Formula  Space group  Case  Theory  Remark  Result  measured
BaLaZn$_2$Si$_2$  P$\bar{3}$m1, No. 164  ε$_{biax}$ = +2% in the (0001) plane  r2SCAN+D3(BJ)-ATM+SOC  -  density of states within about 0.2 eV of the Fermi level 0.537 states/eV per atom; energy relative to the unstrained cell 8.671 meV/atom; mean in-plane stress, positive in tension 2.777 GPa  -
TaPt3  P4/mmm  -  DFT-r2SCAN  -  calculated band gap 0.0 eV  -
K$_3$BO$_3$  P6$_3$/m, No. 176  -  DFT-r2SCAN  -  volume 23 Å³/atom  -
CuInSn  P6$_3$mc, No. 186  using the AuInSn cell parameters  DFT (LDA)  -  density of states within about 0.2 eV of the Fermi level 0.481 states/eV per atom  -
Nb  Fddd, No. 70  ε$_{biax}$ = -0.75% in the (010) plane  DFT-HSE06  without LO-TO splitting  highest zone-center phonon 229 cm-1  -
zinc-blende ZnO  -  ε$_{biax}$ = -0.8% in the (110) plane  vdW-DF2  -  volume 13 Å³/atom  unstrained ZnO (P63mc): volume = 11.90 Å³/atom (298 K, diffraction)
Sc$_2$NiAl  P4/mmm, No. 123  -  DFT-HSE06  -  formation energy -0.5 eV/atom  -
SrOs$_2$O$_6$  P$\bar{3}$1m, No. 162  ε$_{biax}$ = +1.5% in the (0001) plane  DFT-r2SCAN  -  energy relative to the unstrained cell 5.498 meV/atom; mean in-plane stress, positive in tension 4.328 GPa  -